[MACE-MPA-0+D3(BJ) (machine-learned potential)] SnO (tin(II) oxide) (No. 36), at 6 GPa: cell volume per atom = 15.5 Å³/atom [measured: SnO (Cmc21) at ambient pressure: volume = 19.88 Å³/atom (diffraction)]
[DFT-PBEsol] TiVN2 (No. 25): cell volume per atom = 9.0 Å³/atom
[PET-MAD-S 1.6 (machine-learned potential)] Ir (iridium): cell volume per atom = 14.3 Å³/atom [measured: volume = 14.15 Å³/atom (diffraction)]
[DFT-PBEsol] Ir4CdAlB4 (No. 12): cell volume per atom = 11.7 Å³/atom
[SevenNet-0 (machine-learned potential)] Pb2ZrTiO6 (Pmm2): cell volume per atom = 14.5 Å³/atom
[DFT-PBE] ordered Mg0.5Zn0.5Se (No. 156): cell volume per atom = 25.2 Å³/atom
[MACE-MPA-0 (machine-learned potential)] BaPbTi2O6 (P4/mmm): cell volume per atom = 12.8 Å³/atom
[rev-vdW-DF2] PbCdZrTe4 (No. 160): cell volume per atom = 32.9 Å³/atom
[SevenNet-0 (machine-learned potential)] Nb2CIn MAX phase (No. 194): cell volume per atom = 16.2 Å³/atom
[PET-OMat-S (machine-learned potential)] In2CS (No. 160), -2% biaxial strain in the (0001) plane: cell volume per atom = 20.8 Å³/atom
[DFT (LDA)] cubic bismuth tin oxide: cell volume per atom = 13.3 Å³/atom
[PET-OMat-S (machine-learned potential)] CaMn2S3 (No. 164): cell volume per atom = 19.3 Å³/atom
[DFT-PBE] Ti2MoFe (P2/m), +2% uniaxial strain along [001]: cell volume per atom = 14.7 Å³/atom
[SevenNet-l3i5+D3(BJ) (machine-learned potential)] ilmenite zinc tin trioxide, +1% biaxial strain in the (10-10) plane: cell volume per atom = 11.8 Å³/atom
[PET-OMAD-S (machine-learned potential)] ordered Hg0.5Cd0.5Se (No. 156): cell volume per atom = 28.5 Å³/atom
[PET-OMat-S (machine-learned potential)] Na2Mn3VO8 (No. 166): cell volume per atom = 11.8 Å³/atom
[DFT (LDA)] MgCuPBr (R3m): cell volume per atom = 19.5 Å³/atom
[GFN1-xTB (tight binding)] Bi4SSeTe4 (No. 12), at 4 GPa: cell volume per atom = 26.5 Å³/atom
[RPBE] Fe2Co3Pt3 (No. 115): cell volume per atom = 13.4 Å³/atom
[DFT-PBE] ordered InAs0.75Sb0.25 (No. 38): cell volume per atom = 31.1 Å³/atom
[DFT-PBE] Cd2B2O5 (cadmium pyroborate) (No. 2), +1% biaxial strain in the (010) plane: cell volume per atom = 12.4 Å³/atom [measured: unstrained Cd2B2O5 (P-1): volume = 11.68 Å³/atom (293 K, diffraction)]
[DFT-r2SCAN] SnSi5C4Ge2 (No. 8), +0.75% biaxial strain in the (010) plane: cell volume per atom = 14.5 Å³/atom
[DFT-r2SCAN] PdNi3Ge2Si2 (No. 6): cell volume per atom = 13.3 Å³/atom
[DFT-PBEsol] MoSiC2 (P3m1): cell volume per atom = 11.4 Å³/atom